| Compound | Symmetry | experiment | Theory | Volume per atom [Å³/atom] |
|---|---|---|---|---|
| BaMgCuAs2 | I-4m2 | - | r²SCAN | 23 |
| Zn₂Au₂Cu₃ | C2/m | - | r²SCAN | 14 |
| ThNa₄Se₄ | C2/m | - | r²SCAN+rVV10 | 30 |
| SnRb₂Br₄ | Cmmm | - | r²SCAN+rVV10 | 43 |
| CrTaP₄ | Cm | - | r²SCAN | 15 |
| Ga₂Ni₆Y₃ | Im3̄m | - | r²SCAN | 16 |
| Y2Ni4CuAs3 | P-4m2 | - | r²SCAN | 15 |
| Ir₅NbTi₆ | Cmmm | - | r²SCAN | 15 |
| AgKRbF₆ | Cm | - | r²SCAN | 16 |
| Ce4TiO4Te4 | C2/m | - | r²SCAN | 24 |
| Rb₂TeS₄ | C2/m | - | r²SCAN+rVV10 | 29 |
| Sr₃BO₅ | I4/mcm | - | r²SCAN | 13 |
| ZnCe₆Si₂S₁₄ | P3 | - | r²SCAN | 23 |
| ordered RbTe₀.₅S₁.₅ | P2₁/c | - | r²SCAN+rVV10 | 35 |
| AlWFe₂ | P4/mmm | - | r²SCAN | 13 |
| C₂₂H₁₆N₂O₂ | P1̄ | volume = 9.08 Å³/atom (123 K, diffraction) | r²SCAN+rVV10 | 9 |
| Ca7Cu17O24 | Pmm2 | - | r²SCAN+U | 12 |
| NpTlRb₂S₄ | P2/m | - | r²SCAN+rVV10 | 29 |
| Rb6Si2OS6 | P21/c | - | r²SCAN+rVV10 | 28 |
| InZn₄Au₃Ba₂ | P4̄m2 | - | r²SCAN | 23 |
| Al₂GaZnCu₅ | Cmc2₁ | - | r²SCAN | 13 |
| GaLa₂Ge₆ | C2/m | - | r²SCAN | 22 |
| SrP | P-62m | volume = 28.14 Å³/atom (diffraction) | r²SCAN+rVV10 | 28 |
| C6H10N4 | P21/c | volume = 8.27 Å³/atom (163 K, diffraction) | r²SCAN+rVV10 | 7 |
| AlFeSc₄ | C2/c | - | r²SCAN | 21 |
| IrFe₈Mo₃ | P3m1 | - | r²SCAN | 13 |
| Rh₃Ca₂P₃ | Immm | - | r²SCAN | 17 |
| ordered CaMg₀.₅Zn₁.₅Au₂ | P4̄m2 | - | r²SCAN | 21 |
| BaCu2ZrS4 | I222 | - | r²SCAN | 24 |
| Cu2Au6Ge | C2/m | - | r²SCAN | 16 |
| InSc₂Y | Immm | - | r²SCAN | 26 |
| Sn₃Ni₄La₂Sb | P4̄m2 | - | r²SCAN | 20 |